Computed values

Calculations on Sc2In3AlN6 in P3m1 (+3.6% biaxial strain in the (0001) plane, other dimensions held) with r2SCAN yield a calculated band gap of 1.52 eV.
With SOGGA, we obtain for CGaRu3 in Pm-3m (fixed Co3GaC cell) a calculated band gap of 0.00 eV.
Calculations on CuAl8 in I4/mmm (+2% biaxial strain in the (001) plane, other dimensions held) with r2SCAN yield a calculated band gap of 0.00 eV.
Calculations on BiKMg2RbSb in Pmm2 with r2SCAN yield a calculated band gap of 1.34 eV.
With DD-RSH-CAM, we obtain for HgIInTe in P3m1 ((0001) biaxial strain, ε = +0.8%) a calculated band gap of 1.55 eV.
With HSE06, we obtain for Br5CsSn2 in I4/mcm (+3% strain along [110], no Poisson relaxation) a calculated band gap of 3.21 eV. Experimentally, unstrained Br5CsSn2 (I4/mcm) has an optical gap of 3.3 eV (powder, diffuse reflectance).
With SCAN+rVV10, we obtain for PSSb in P4/nmm a calculated band gap of 0.00 eV.
Calculations on CdKSnTe4Tl in I222 with r2SCAN yield a calculated band gap of 1.34 eV.